Simulation summary

Cs3RbAs4H4 [P1]; HSE; theoretical direct band gap 1.453 eV
PtSeO4 [I-4]; SCAN; electron band mass 0.68 m0
Pt5Ag [P4/mmm]; HSE (remark: without LO-TO splitting); highest-frequency Γ mode without LO–TO splitting 191 cm^-1
ordered Mg0.5Cd0.5S0.25Te0.75 [Cm], -3.6% biaxial strain in the (001) plane; r²SCAN; a-axis length 14.32 angstrom; unit-cell parameter b 4.306 angstrom; c-axis length 8.009 angstrom; crystal density 4.672 g/cm3; average nearest-neighbour interatomic distance 2.636 angstrom; d_min(S–first shell) 2.504 angstrom
Cu2SiTe3 [Imm2]; GGA-PBEsol; minimum optical phonon frequency ω_min at the Γ point (imaginary modes negative) 46.21 cm^-1; average κ_L at 300 K 10.12 W/m-K; direction-averaged lattice contribution to the thermal conductivity at 300 K with every element isotopically pure 10.40 W/m-K
ZrSnO4 [I-4m2], +1.6% biaxial strain in the (001) plane; TM; cell volume per atom 14.4 Å3/atom
ZrAgAl2 [P4/mmm]; EAM (force field); minimum optical phonon frequency ω_min at the Γ point (imaginary modes negative) 91.24 cm^-1
Mo3IrRhAl3 [P3m1]; DFT-LDA; theoretical VBM–CBM gap 0.00 eV
ScAlSi [I41md]; HSE; electronic DOS in a window of about ±0.2 eV centered on the Fermi energy 0.140 states/eV per atom
Li2BaMg2Ga2 [R-3m]; SOGGA; electronic DOS in a window of about ±0.2 eV centered on the Fermi energy 0.681 states/eV per atom
CaAuSb [P63mc]; DFT-LDA; cell volume per atom 22.9 Å3/atom [experiment: CaAuSb (P63/mmc): volume 23.85 Å³/atom (diffraction)]
YCuZnAl [R3m], on the lattice of CaCuZnAl; DFT-LDA; theoretical VBM–CBM gap 0.00 eV
ordered HfS1.5Se0.5 [C2/m]; GW (G0W0 from PBEsol); theoretical direct band gap 1.592 eV
PdGeS4 [P2/m], at 2 GPa; optPBE-vdW (remark: without LO-TO splitting); highest-frequency Γ mode without LO–TO splitting 346 cm^-1
HfV3 [Fm-3m]; HSE; theoretical VBM–CBM gap 0.00 eV
NbPtSi [P4/nmm]; HSE; c33 434.2 GPa; c44 95.82 GPa; Poisson's ratio (Voigt–Reuss–Hill average) 0.295; polycrystalline P-wave velocity 5.791 km/s; polycrystalline transverse sound velocity 3.124 km/s; Debye temperature from elastic wave velocities 417.9 K